When PbO2 (β, P42/mnm) is measured, the optical gap is 1.7 eV. We ran HSE06 hybrid DFT on α-PbO2 (Pbcn, #60) and found that its computed widest gap in the density of states around EF is 0.332 eV and its computed gap between the highest occupied and lowest unoccupied levels is 0.332 eV. We ran HSE06 hybrid DFT on a neutral fluorine-site vacancy (V_F) (6-fold site) in ZrKCs2OF5 (I4mm, #107) (30-atom cell) and found that its computed widest gap in the density of states around EF is 4.326 eV and its computed gap between the highest occupied and lowest unoccupied levels is 0.000 eV. When a copper dopant on a silver site (Cu_Ag) in Ag2S3 (Fdd2, #43) (1 in 12) is calculated with HSE06 hybrid DFT, the computed widest gap in the density of states around EF is 2.085 eV and the computed gap between the highest occupied and lowest unoccupied levels is 2.085 eV. When a sulfur dopant on a selenium site (S_Se) (4-fold site) in AgRbSe3 (C2/c, #15) (1 in 18) is calculated with GGA-PBEsol, the computed widest gap in the density of states around EF is 0.317 eV and the computed gap between the highest occupied and lowest unoccupied levels is 0.317 eV. We ran HSE06 hybrid DFT on a gold dopant on a boron site (Au_B) in hexagonal Mg3BN3 (1 in 6) and found that its computed widest gap in the density of states around EF is 1.742 eV, its computed gap between the highest occupied and lowest unoccupied levels is 0.708 eV, its total spin moment ms of the cell is 2 μB and its maximum atom-resolved spin moment is 0.453 μB. Experimentally, BaCoSO (Cmcm) has a band gap of 1.3 eV (single crystal, 295 K, optical conductivity from reflectance). Experimentally, BaCoSO (orthorhombic, BaZnSO type, Cmcm) has an ordered moment of 2.75 μB (for Co, neutron powder diffraction). We ran r²SCAN0 on BaCoSO (P21/m) and found that its computed widest gap in the density of states around EF is 4.228 eV, its computed gap between the highest occupied and lowest unoccupied levels is 4.228 eV and its maximum atom-resolved spin moment is 2.538 μB. We ran GGA-PBEsol on a neutral K vacancy in K2NaI3 (Immm) (30-atom cell) and found that its computed widest gap in the density of states around EF is 3.727 eV and its computed gap between the highest occupied and lowest unoccupied levels is 0.000 eV. In the lab, undoped InCuS2 (chalcopyrite, I-42d) shows a band gap of 1.53 eV. We ran HSE06 hybrid DFT on a cadmium dopant on a copper site (Cd_Cu) in chalcopyrite InCuS2 (25% Cd) and found that its computed widest gap in the density of states around EF is 0.873 eV and its computed gap between the highest occupied and lowest unoccupied levels is 0.000 eV.